Computed values

Task: estimate the r2SCAN meta-GGA result for Bi replacing Si (site 2 of 2) in ZrHf₂Co₆Si₆ in No. 69 (1 out of 18).
Answer: unit-cell parameter a 5.276 Å, unit-cell parameter b 9.680 Å, c-axis lattice parameter 15.82 Å, mean dopant-site bond length (CN = 5) 2.471 Å and per-atom volume change ΔV/V_0 2.514 %

Task: estimate the PET-MAD-S 1.6 (machine-learned potential) result for Si replacing Sb in GaRbSbH in No. 156 (1 out of 9).
Answer: substitution energy 1.63 eV

Q: What does r2SCAN meta-GGA give for Cd replacing Hg in ordered Mg₀.₅Hg₀.₅Te in No. 31 (1 out of 8)?
A: The unit-cell parameter a is 4.621 Å, the unit-cell parameter b is 9.188 Å, the c-axis lattice parameter is 6.519 Å, the mean dopant-site bond length (CN = 4) is 2.838 Å and the per-atom volume change ΔV/V_0 is -0.026 %.

Q: What does r2SCAN meta-GGA give for Mn replacing Cd (site 1 of 2) in CdBeMg₂S₄ in No. 160 (1 out of 6)?
A: The computed largest gap near E_F is 2.312 eV and the computed HOMO-LUMO gap is 2.312 eV.

Q: What does r2SCAN meta-GGA give for Ni replacing Nb (7-fold site) in Nb₅Se₄ in No. 87 (1 out of 15)?
A: The density of electronic states g(E) within roughly 0.4 eV on either side of the Fermi level is 0.470 states/eV per atom.

Task: estimate the PET-OMat-S (machine-learned potential) result for Ru₆WTi₃Ta₂ in No. 71.
Answer: ΔE_f -0.43 eV atom⁻¹

Task: estimate the PBEsol+D3(BJ) result for the (0 1 0) facet of Cu₂SiS₂Se in No. 44 (22.0-Å-thick slab).
Answer: ionization potential 4.60 eV

Q: What does HSE06 hybrid DFT give for the (1 1 0) facet of IrAgCs₂Cl₆ in No. 225 (10.7-Å-thick slab)?
A: The electron affinity (EA) is 4.77 eV.

Q: What does r2SCAN meta-GGA give for Pb replacing Al (site 1 of 6) in Al₆Cu₃Ru in No. 156 (1 out of 18)?
A: The density of electronic states g(E) within roughly 0.4 eV on either side of the Fermi level is 0.208 states/eV per atom.

Task: estimate the rev-vdW-DF2 result for the (1 0 0) facet of CuPdMg₃ in No. 63 (8.9-Å-thick slab).
Answer: computed VBM–CBM gap 0.00 eV

Task: estimate the r2SCAN meta-GGA result for the (1 1 0) facet of CdCu₂SiS₂Se₂ in No. 42 (5.5-Å-thick slab).
Answer: electron affinity (EA) 4.61 eV

Task: estimate the r2SCAN meta-GGA result for neutral Pd on the Pt site (site 2 of 4) in AuPd₂Pt₉ in No. 123 (supercell size: 24 atoms).
Answer: density of electronic states g(E) within roughly 0.4 eV on either side of the Fermi level 1.408 states/eV per atom

Task: estimate the HSE06 hybrid DFT result for the (0 1 0) facet of ordered AlAs₀.₄Sb₀.₆ in No. 8 (4.2-Å-thick slab).
Answer: electron affinity (EA) 3.52 eV

Task: estimate the PET-MAD-S 1.6 (machine-learned potential) result for a neutral Rh-site vacancy (site 3 of 3) in Sn₃InRh₄La₂ in No. 115 (30-atom simulation cell, with respect to the elemental phases).
Answer: E_form 0.85 eV

Q: What does vdW-DF-C09 give for CrSb₃Se₆S₂ in No. 12?
A: The total magnetic moment per atom is 0.15 μB/atom.

Task: estimate the HSE06 hybrid DFT result for the (101̄0) facet of Al₃CuY₃Si₂ in No. 189 (17.8-Å-thick slab).
Answer: work function Φ 2.89 eV

Task: estimate the B3PW91 result for Cd3Zn2Se4Te in R3m.
Answer: computed largest gap near E_F 1.036 eV and computed HOMO-LUMO gap 1.036 eV

Task: estimate the HISS result for the (110) surface of Co4ZnGa3 in P4/mmm (8.0 Å film).
Answer: computed VBM–CBM gap 0.00 eV

Q: What does PET-OMAD-S (machine-learned potential) give for Rh₁₂NbHf₃ in No. 229?
A: The mean atomic volume is 14.6 Å³ per atom.

Q: What does r2SCAN meta-GGA give for LuCa₅Sr₃As₆ in No. 12 (small pair separation) (remark: doubtful)?
A: The energy of the pair relative to the two isolated defects is -0.190 eV.

Task: estimate the HSE06 hybrid DFT result for Sn2PtSe6 in P-31m.
Answer: computed VBM–CBM gap 1.51 eV

Task: estimate the r2SCAN+rVV10 result for the (1 1 0) facet of CoRuZrSc in No. 216 (11.2-Å-thick slab).
Answer: specific surface energy 2.38 J/m²

Task: estimate the SevenNet-l3i5 (machine-learned potential) result for ZnBaO₂ in No. 33.
Answer: mean atomic volume 17.9 Å³ per atom
When ZnBaO2 (P3121) is measured, the volume is 17.00 Å³/atom (diffraction).

Q: What does rVV10 give for Na replacing Hf in HfSe₃ in No. 11 (12.5% Na doping)?
A: The density of electronic states g(E) within roughly 0.4 eV on either side of the Fermi level is 0.328 states/eV per atom.